Calculated properties

Calculations on Ga5AlP2As4 (space group R3) with SevenNet-0 (machine-learned potential) yield an average volume per atom of 22.7 Å³/atom.
Calculations on ordered MgAuAl<sub>0.75</sub>Ga<sub>0.25</sub> (space group P-43m, cubic) with MACE-MPA-0 (machine-learned potential) yield an average volume per atom of 20.4 Å³/atom.
Calculations on InAl<sub>3</sub>Ga<sub>2</sub>N<sub>6</sub> (space group Cm, monoclinic) (biaxial ε<sub>∥</sub> = -3%, (001) plane) with PET-OMAD-S+D3(BJ) (machine-learned potential) yield an average volume per atom of 10.8 Å³/atom.
Calculations on MgIrZn (space group I4mm, tetragonal) with DFT (PBEsol) yield an average volume per atom of 14.7 Å³/atom.
With vdW-DF2, we obtain for Au2AgZn (space group P4/mmm) (at 6 GPa) an average volume per atom of 17.9 Å³/atom.
In experiments on unstrained PtTe2 (P-3m1), the volume is 24.43 Å³/atom (diffraction). With r²SCAN+SOC, we obtain for 1T-PtTe<sub>2</sub> (+0.5% axial strain in the [11-20] direction) an average volume per atom of 26.3 Å³/atom.
With DFT (r2SCAN), we obtain for ordered Sn<sub>0.5</sub>Ge<sub>0.25</sub>Si<sub>0.25</sub> (space group P-4m2, tetragonal) (biaxial ε<sub>∥</sub> = -1.5%, (001) plane) an average volume per atom of 27.4 Å³/atom.
With rVV10, we obtain for CdPdAu<sub>6</sub> (space group I4/mmm, tetragonal) (under an applied pressure of 2 GPa) an average volume per atom of 18.2 Å³/atom.
Calculations on ordered TiMoS<sub>0.5</sub>Se<sub>3.5</sub> (space group P3m1, trigonal) with r²SCAN+rVV10 yield an average volume per atom of 21.1 Å³/atom.
With MACE-MPA-0 (machine-learned potential), we obtain for K<sub>2</sub>TeBr<sub>4</sub>I<sub>2</sub> (space group I4/m, tetragonal) an average volume per atom of 40.9 Å³/atom.
Calculations on GaAl<sub>2</sub>P<sub>2</sub>As (space group I-4m2, tetragonal) with rSCAN yield an average volume per atom of 21.3 Å³/atom.
Experiment gives SnCl2 (Pnma) a volume of 26.49 Å³/atom (diffraction). Calculations on SnCl<sub>2</sub> (space group C2/m, monoclinic) with rVV10 yield an average volume per atom of 27.7 Å³/atom.
Experimentally, unstrained BaS3 (P21212) has a volume of 24.16 Å³/atom (diffraction). Calculations on BaS3 (space group P-421m) (+1.5% biaxial strain in the (001) plane) with vdW-DF-C09 yield an average volume per atom of 24.4 Å³/atom.
Calculations on BeTe (space group P-3m1, trigonal) with optB86b-vdW yield an average volume per atom of 23.4 Å³/atom.
Calculations on Cs<sub>6</sub>OTe<sub>2</sub> (space group Fm-3m, cubic) with LAK yield an average volume per atom of 43.9 Å³/atom.
Calculations on YScSb<sub>2</sub> (space group R-3m, rhombohedral) with DFT-LDA yield an average volume per atom of 25.7 Å³/atom.
With Tersoff (force field), we obtain for ordered Ge<sub>0.25</sub>Si<sub>0.75</sub> (space group R3m, rhombohedral) an average volume per atom of 20.6 Å³/atom.
With DFT (r2SCAN), we obtain for the beryllium silver titanium selenide BeAg2TiSe4 (space group #82) an average volume per atom of 23.3 Å³/atom.
Calculations on BaZn<sub>2</sub>GaSn (space group Fmm2, orthorhombic) with r²SCAN+D3(BJ) yield an average volume per atom of 23.3 Å³/atom.
Measurements on LaRhAs (I41md) find a volume of 21.84 Å³/atom (diffraction). Calculations on LaRhAs (space group I4<sub>1</sub>md, tetragonal) with hybrid DFT (HSE06) yield an average volume per atom of 21.8 Å³/atom.
As measured, NbPt3 (P21/m) has a volume of 15.35 Å³/atom (diffraction). Calculations on NbPt3 (space group Fmmm) with BEEF-vdW yield an average volume per atom of 16.1 Å³/atom.
Calculations on BiSb (space group R3m, rhombohedral) with optB86b-vdW yield an average volume per atom of 33.3 Å³/atom.
With vdW-DF-C09, we obtain for Hf<sub>2</sub>TiAlC<sub>4</sub> (space group Pmmm, orthorhombic) an average volume per atom of 11.3 Å³/atom.
Calculations on CoTe (space group P6<sub>3</sub>/mmc, hexagonal) with DFT-LDA yield an average volume per atom of 16.2 Å³/atom.